CsI (P-6m2) / DFT (PBE) / net magnetic moment 0.0 μB/atom
Li<sub>3</sub>Ru<sub>5</sub>Si<sub>2</sub> (I4/mmm) / DFT (r2SCAN) / net magnetic moment 0.3 μB/atom
ThCr2Si2-type LaCo<sub>2</sub>Si<sub>2</sub> / DFT (PBE) / net magnetic moment 0.0 μB/atom
LaNiReO<sub>6</sub> (P2<sub>1</sub>/m) / DFT (PBEsol) / net magnetic moment 0.0 μB/atom
Li3SbS4 (Pmn21) / DFT (PBEsol) / net magnetic moment 0.0 μB/atom
ThMgCo<sub>4</sub> (F-43m) / DFT (r2SCAN) / net magnetic moment 0.7 μB/atom
PdTeI<sub>4</sub> (P2<sub>1</sub>/c) / optB86b-vdW / net magnetic moment 0.0 μB/atom
double perovskite Lu<sub>2</sub>CoMnO<sub>6</sub> / r2SCAN+U / net magnetic moment 0.6 μB/atom; vs measured: saturation moment per atom = 0.6 μB (monoclinic double perovskite, ceramic, in a saturating field, 0.5 K, pulsed-field extraction magnetometry)
LaPdTe (P4/nmm) / DFT (PBE) / net magnetic moment 0.0 μB/atom
NaSn<sub>2</sub>Cl<sub>5</sub> (I4/mcm) / r2SCAN+rVV10 / net magnetic moment 0.0 μB/atom
Na4MgO3 (P-1) / DFT (r2SCAN) / net magnetic moment 0.0 μB/atom
NiCO<sub>3</sub> (R-3c) / r2SCAN+U / net magnetic moment 0.0 μB/atom
ScIrZn2 (Fm-3m) / DFT (PBE) / net magnetic moment 0.0 μB/atom
Cs<sub>2</sub>Hg<sub>3</sub>Te<sub>4</sub> (Ibam) / r2SCAN+rVV10 / net magnetic moment 0.0 μB/atom
TiNb<sub>2</sub>Al (I4/mmm) / DFT (r2SCAN) / net magnetic moment 0.0 μB/atom
ScB<sub>3</sub>O<sub>6</sub> (R3) / DFT (r2SCAN) / net magnetic moment 0.0 μB/atom